First-principles data

Task: estimate the GGA-PBEsol result for CuBiO2 (Pnma, orthorhombic).
Answer: E_form -0.8 eV atom⁻¹

Task: estimate the GGA-PBEsol result for ZrTiNb2N4 (R3m, rhombohedral) (ε_biax = -2% in the (0001) plane).
Answer: atomic volume 10 Å3/atom

Q: What does DFT-LDA give for ordered Ga0.5Al0.5N (P4/mmm, tetragonal) (ε_biax = -1.6% in the (001) plane)?
A: The computed direct band gap is 2.446 eV.

Q: What does GGA-PBEsol give for NiAs-type NiBi (P63/mmc) (+1% uniaxial strain along [0001])?
A: The atomic volume is 19 Å3/atom.

Q: What does GGA-PBE give for Ca3Ti2SnO9 (Pm, monoclinic) (fixed Pb3Ti2SnO9 cell) (remark: doubtful)?
A: The hole eff. mass (directional harmonic avg.) is 1.701 m0.

Task: estimate the SCAN result for cubic lead zirconium oxide.
Answer: B_0 174 GPa
In the lab, PbZrO3 (orthorhombic (I), Pbam) shows a bulk modulus of 154 GPa (Birch-Murnaghan fit with K' fixed at 4, high-pressure X-ray diffraction).

Task: estimate the GGA-PBEsol result for LaMnSi (P4/nmm, tetragonal) (ferromagnetic (100) planes stacked antiferromagnetically).
Answer: D(E) averaged from about 0.4 eV below to about 0.4 eV above E_F 1.006 states/eV per atom, largest atomic spin magnetic moment 2.438 Bohr magnetons and energy difference ΔE with respect to the ferromagnetically initialised state 39.85 meV per Mn atom
In experiments on LaMnSi (P4/nmm), the ordered moment is 3.27 μB (powder, for Mn, 1.4 K, neutron diffraction).

Task: estimate the GGA-PBEsol result for Ga6AlSb7 (Imm2) (-0.5% biaxial strain in the (001) plane) (remark: doubtful: the gap is so narrow that the bands may be inverted).
Answer: effective mass of electrons 0.01 m0

Task: estimate the GGA-PBEsol result for Si6C5Ge (Cm) (-4.5% biaxial strain in the (010) plane).
Answer: lattice parameter a 16.20 angstrom, b-axis length 3.249 angstrom, unit-cell edge length c 5.051 angstrom, mass per unit volume 3.763 g cm⁻³, average nearest-neighbour interatomic distance 1.885 angstrom and minimum first-shell distance around Si 1.816 angstrom

Task: estimate the RPBE result for ordered Hf0.4Zr0.6O2 (R-3m, rhombohedral) (under biaxial strain of +3% in the (0001) plane, other dimensions fixed).
Answer: hole eff. mass (directional harmonic avg.) 0.725 m0

Q: What does DFT-LDA give for ordered Zr0.375Ti0.625Si (Pmm2, orthorhombic)?
A: The D(E) averaged from about 0.4 eV below to about 0.4 eV above E_F is 0.600 states/eV per atom.

Q: What does GGA-PBE give for RbNaHI (P4mm, tetragonal) (uniaxial [001] strain of +1%)?
A: The mean transverse strain ε_trans is -0.151 %.

Task: estimate the rev-vdW-DF2 result for GeSi3O8 (P2/m).
Answer: effective mass of electrons 0.46 m0

Task: estimate the GGA-PBEsol result for Ti2CoNiSi2 (Amm2, orthorhombic) (ε_biax = -3% in the (010) plane).
Answer: longest Co–X distance (X = first-shell neighbor) 2.897 angstrom and strain perpendicular to the (010) plane 2.668 %

Task: estimate the GGA-PBE result for SnGe2S3 (I4/mmm, tetragonal).
Answer: atomic volume 22 Å3/atom

Task: estimate the DFT-LDA result for IrCo2NiAl4 (Pmm2, orthorhombic).
Answer: D(E) averaged from about 0.2 eV below to about 0.2 eV above E_F 0.570 states/eV per atom and largest atomic spin magnetic moment 0.004 Bohr magnetons

Task: estimate the GGA-PBE result for AuGaTe2 (P4/nmm, tetragonal).
Answer: computed E_gap 0.0 eV

Task: estimate the GGA-PBEsol result for a two-dimensional (2D) nanosheet of GeSb2S4 (under an in-plane biaxial strain of -0.5%) (remark: doubtful).
Answer: ionisation energy 5.0 eV

Task: estimate the GFN1-xTB (tight binding) result for Zr2CuSe4 (Fd-3m, cubic) (ε_biax = +0.5% in the (110) plane).
Answer: computed E_gap 0.0 eV

Task: estimate the PET-MAD-S 1.6 (machine-learned potential) result for Mg2Cd4S3Se3 (P3m1, trigonal).
Answer: atomic volume 26 Å3/atom

Task: estimate the r2SCAN meta-GGA result for antimony (Pm-3m, cubic).
Answer: atomic volume 29 Å3/atom
Experiment gives it a volume of 31.55 Å³/atom (diffraction).

Q: What does GGA-PBE give for Ta3Nb3C2N4 (Pm, monoclinic) (ε_biax = -1% in the (010) plane)?
A: The longest Ta–X distance (X = first-shell neighbor) is 2.187 angstrom and the strain perpendicular to the (010) plane is 0.446 %.

Q: What does r2SCAN meta-GGA give for α-cesium lead tribromide (remark: without LO-TO splitting)?
A: The maximum zone-center phonon frequency (no LO-TO splitting) is 93 cm-1.

Task: estimate the GGA-PBE result for rubidium graphite (P6/mmm, hexagonal) (ε_biax = -2% in the (0001) plane) (remark: doubtful).
Answer: E(ε) − E(0) 22.60 meV/atom